* tetragonal CaMgCu [#107]: HSE06 single-crystal elastic constant C33 54.66 GPa, single-crystal elastic constant C44 23.30 GPa, polycrystalline Poisson's ratio ν (Hill average) 0.242, aggregate compressional wave velocity VP 4.680 km/s, polycrystalline shear wave velocity 2.731 km/s, elastic-constant Debye temperature TD 316.5 K
* tetragonal Al₂GeO [#122]: PBEsol (remark: without LO-TO splitting) highest Γ-point phonon frequency 462 cm-1
* beta-lead dioxide [#136], uniaxial [100] strain of +0.75%: MACE-MPA-0 (machine-learned potential) (remark: without LO-TO splitting) highest Γ-point phonon frequency 599 cm-1 [expt.: unstrained PbO2 (P42/mnm): highest zone-centre phonon 653 cm⁻¹ (Raman)]
* monoclinic MgCd₂SeSTe [#8]: HSE06 minimum first-shell coordination distance d_min of Mg 2.447 Å, longest Mg–neighbour distance in the first coordination sphere 2.766 Å
* cubic RuPdGa₂ [#225]: MACE-MPA-0 (machine-learned potential) (remark: without LO-TO splitting) highest Γ-point phonon frequency 169 cm-1
* monoclinic SrZnSO₅ [#15]: HISS cell volume per atom 10.8 Å³ per atom
* trigonal AgIn₂SnBi [#156]: PBEsol cell volume per atom 26.8 Å³ per atom
* monoclinic SrAuO₂ [#12]: HSE06 computed electronic band gap 2.81 eV
* monoclinic TaTi₃Si₂Ge₂ [#6]: r2SCAN+D3(BJ) electronic density of states near the Fermi level (within about 0.2 eV) 0.507 states/eV per atom
* KAlSiO4 [I-4], +3.6% biaxial strain in the (110) plane, other dimensions held: PBEsol static dielectric constant κ 7.3
* trigonal InGa₃P₃Sb [#156], at p = 1 GPa: PBE0 computed min. direct gap 0.975 eV
* rhombohedral manganese hexafluorozirconate (MnZrF₆) [#148]: r2SCAN (remark: without LO-TO splitting) highest Γ-point phonon frequency 639 cm-1